r2SCAN meta-GGA predicts that triclinic Zn41Hf4Sc18 (P1) has a ΔHf of -0.36 eV per atom.
r2SCAN+rVV10 gives tetragonal Sn4Cd4AgRh4Li3 (P-42m) a ΔHf of -0.33 eV per atom.
DFT-LDA gives tetragonal TiHf3PoTe (P4mm) a ΔHf of -0.40 eV per atom.
r2SCAN+U gives cubic VNi6O8 (Fm-3m) a ΔHf of -1.44 eV per atom.
r2SCAN meta-GGA gives trigonal Hg2Ta3Ti2C4 (P-3m1) a ΔHf of -0.67 eV per atom.
r2SCAN meta-GGA gives rhombohedral NbKO3 a ΔHf of -2.79 eV per atom. Experiment gives NbKO3 (orthorhombic perovskite, Amm2) a formation enthalpy of -1336 kJ/mol (powder, 298 K, oxide melt solution calorimetry with thermochemical cycle).
r2SCAN+rVV10 predicts that hexagonal SnLiN (P6_3mc) has a ΔHf of -0.30 eV per atom.
r2SCAN meta-GGA gives tetragonal BiHg4Ni16Fe9 (P4/mmm) a ΔHf of 0.16 eV per atom.
r2SCAN meta-GGA predicts that cubic AlLi5HF7 (P2_13) has a ΔHf of -2.99 eV per atom.
HSE06 hybrid DFT gives monoclinic HfHgCuLiO4 (P2/m) a ΔHf of -1.90 eV per atom.
r2SCAN meta-GGA predicts that Bi2BeS4 (P21/c) has a ΔHf of -0.53 eV per atom.
r2SCAN meta-GGA predicts that rhombohedral PdRu (R-3m) has a ΔHf of 0.06 eV per atom.